Calculated properties

formula  symmetry  case  theory  calculated band-gap energy [eV]  experiment
MoO3-II  No. 11  -  DFT-PBE  1.57  MoO3 (orthorhombic alpha-MoO3, Pnma): band gap = 3.2 eV
MoWO6  No. 74  pressure: 1.5 GPa  HSE06@PBE  1.80  -